Calculated properties

PBEsol run on ε-FeSi finished: wavenumber of the lowest-lying optical phonon at the Brillouin zone centre (negative if imaginary) = 214.6 cm^-1
RPBE run on MnFe2Si (Fm-3m), +2.4% uniaxial strain along [111] finished: total magnetic moment per atom = 0.75 μB per atom [observed: unstrained MnFe2Si (Fm-3m): saturation moment per atom 0.525 μB (magnetization)]
rev-vdW-DF2 run on ordered W₀.₅Mo₀.₅ (No. 65) finished: DOS within ~0.2 eV of EF = 0.541 states/eV per atom
PBE+U run on Li₄Cu₂Mn₂O₇ (No. 12) finished: cell length a = 10.06 Å, unit cell dimension b = 5.861 Å, c-axis lattice parameter = 5.105 Å, β angle of the conventional unit cell = 109.3 deg
PBEsol run on ordered Mg₀.₁₂₅Zn₀.₈₇₅O (No. 6), uniaxial strain ε = -1.5% along [001] finished: me* = 0.16 mₑ
EAM (force field) run on Mg2Pd (P6222) (remark: doubtful: it relaxed to a cell whose proportions differ from the given one's by over 8%) finished: bulk modulus B = 60 GPa
GW (G0W0@PBE) run on cubic perovskite AgTaO₃, biaxially strained by -1% in the (001) plane finished: calculated direct band gap = 3.695 eV
SevenNet-0+D3(BJ) (machine-learned potential) run on Sc₅AlN₆ (No. 12) (remark: without LO-TO splitting) finished: highest-frequency Γ mode without LO–TO splitting = 745 cm^-1